compound  symmetry  case  functional  remark  result  lab value
Ca2ZnCl6  C2/m  -  PBE+D3(BJ)  -  calculated density 2.619 g/cm3; mean nearest-neighbour distance 2.548 Å; a-axis length 6.755 Å; length of lattice vector b 11.74 Å; c 6.152 Å; lattice angle β of the conventional cell 111.4 degrees  -
GaAlAsSb  P3m1  -  DFT-PBE  -  lowest Γ-point phonon frequency excluding acoustic modes (imaginary reported as negative) 33.72 cm^-1  -
ordered InP0.75As0.25  Pmm2, No. 25  -  HSE06@PBE  -  calculated minimum direct energy gap 1.176 eV  -
MnNbSe4  P-6m2, No. 187  -  rev-vdW-DF2  -  net magnetization 0.37 μB/atom  -
GeSb2S4  R3m, No. 160  at 6 GPa  rVV10  -  lowest Γ-point phonon frequency excluding acoustic modes (imaginary reported as negative) 57.92 cm^-1  -
AgAl  P-6m2, No. 187  -  EAM (force field)  doubtful: it relaxed to a cell whose proportions differ from the given one's by over 8%  mean atomic volume 16.9 Å^3/atom  AgAl (R-3m): volume 17.18 Å³/atom (diffraction)
Al  Fm-3m  +2% uniaxial strain along [111]  PET-OMAD-S (machine-learned potential)  -  elastic strain energy 2.077 meV/atom; uniaxial stress (tension positive) 1.994 GPa  -
HfSiO4  Fmmm, No. 69  +2.4% biaxial strain in the (100) plane  DFT-PBEsol  doubtful  hole conductivity effective mass (directional harmonic mean) 1.614 m₀; elastic strain energy 10.10 meV/atom  -
Sr2OI2  Cmmm, No. 65  -  MACE-MPA-0+D3(BJ) (machine-learned potential)  -  heat of formation -2.24 eV/atom  -
LuAlSi2O7  C2/c  -  DFT (r2SCAN)  -  mean atomic volume 11.3 Å^3/atom  -
ZrS2  Pca2_1, No. 29  -  DFT-PBEsol  -  mean atomic volume 19.4 Å^3/atom  -
MgFeCo4O8  I-4m2, No. 119  -  DFT (r2SCAN)  -  net magnetization 0.29 μB/atom  -
ordered FeGe1.5Si0.5  Fmm2, No. 42  +1.5% shear strain between [001] and [010]  PET-OMat-S (machine-learned potential)  -  elastic strain energy 0.986 meV/atom; shear stress 1.536 GPa  -
ordered Ga0.5Al1.5O3  R-3, No. 148  -1.5% uniaxial strain along [0001]  CHGNet 0.3.0 (machine-learned potential)  -  mean atomic volume 9.6 Å^3/atom  -
V2WMoTe8  P3m1, No. 156  +0.5% biaxial strain in the (0001) plane  revTPSS  -  electronic density of states near the Fermi level (within about 0.4 eV) 0.306 states/eV per atom; spin polarisation near the Fermi level -16.43 %; maximum local spin moment 0.936 μB  -
rock-salt LiCl  -  -  LDA (VWN)  -  calculated minimum direct energy gap 6.232 eV  band gap 9.4 eV (NaCl structure)
beta′-TaRu  -  -  WC  -  electronic density of states near the Fermi level (within about 0.2 eV) 0.996 states/eV per atom; mean magnitude of the group velocity on the Fermi surface 4.927 10⁵ m/s  -
Zr2AgCu3  P3m1, No. 156  -  DFT (r2SCAN)  -  heat of formation 0.19 eV/atom  -
ScBiO3  R3c, No. 161  -  GW (G₀W₀@PBE)  -  calculated minimum direct energy gap 4.150 eV  -
WReS4  -  isolated sheet  DFT (LDA)  -  electron work function 4.55 eV  -
Mg2TlInI8  Cmmm  -  SevenNet-0 (machine-learned potential)  without LO-TO splitting  highest Γ-point phonon frequency 215 cm^-1  -
TaVC2  P4/mmm, No. 123  on the lattice of TaNbC2  DFT-PBE  -  electronic density of states near the Fermi level (within about 0.2 eV) 0.584 states/eV per atom; mean magnitude of the group velocity on the Fermi surface 4.645 10⁵ m/s; polycrystalline shear modulus in the Voigt-Reuss-Hill approximation 162.0 GPa; Young's modulus E in the Hill approximation 385.2 GPa; elastic modulus C11 433.7 GPa; elastic modulus C12 96.36 GPa  -
GdAgPb  P6_3/mmc, No. 194  -  DFT-PBEsol  -  net magnetization 2.43 μB/atom  -
Li2BiPF12  P-1  -  HSE06@PBE  -  calculated bandgap 4.66 eV  -
Ba2Mn7F18  P-1  -  PBE+U  -  a-axis length 7.324 Å; length of lattice vector b 7.643 Å; c 7.899 Å  -
Mg2SnSe3  Immm, No. 71  -  hybrid DFT (HSE06)  -  calculated bandgap 1.03 eV  -
w-BN  P6_3mc, No. 186  -3% uniaxial strain along [0001]  DFT (r2SCAN)  -  lowest Γ-point phonon frequency excluding acoustic modes (imaginary reported as negative) 489.5 cm^-1; direction-averaged optical dielectric constant 4.431  unstrained BN (cubic): electronic permittivity 4.5 (polycrystal, 298 K, hot-pressed compact of crystallites, infrared reflectivity oscillator analysis)
TiSiTe  -  isolated sheet  DFT (r2SCAN)  -  electronic density of states near the Fermi level (within about 0.2 eV) 0.356 states/eV per atom  -
YAg  Cmcm, No. 63  -  DFT-PBEsol  -  heat of formation -0.32 eV/atom  YAg (Pm-3m): formation enthalpy -53.6 kJ/mol
RuNiSi2  P2_1, No. 4  -3.6% biaxial strain in the (001) plane  PET-OMat-S+D3(BJ) (machine-learned potential)  -  mean atomic volume 11.5 Å^3/atom  -
AlB3N4  Pmm2, No. 25  -  DFT (LDA)  doubtful: it includes the strain energy of another functional's geometry  heat of formation -1.14 eV/atom  -
rock-salt RbCl  Fm-3m, No. 225  -1.5% biaxial strain in the (001) plane  GW (G₀W₀@PBE)  -  calculated minimum direct energy gap 7.813 eV  unstrained RbCl (NaCl type, Fm-3m): band gap 8.2 eV